Q: What does r2SCAN+D4 give for NH4SbCl6 (C2/c)?
A: The volume is 18.5 Å³/atom.
Measurements on it find a volume of 18.47 Å³/atom (diffraction).

Q: What does r2SCAN+U+rVV10 give for Mn3F8 (P2)?
A: The volume is 12.8 Å³/atom.

Task: estimate the GGA-PBE result for Cs3LiPb4 (P-4m2).
Answer: volume 48.5 Å³/atom

Task: estimate the r2SCAN+rVV10 result for MgSn(BO3)2 (R-3).
Answer: energy of formation -2.57 eV/atom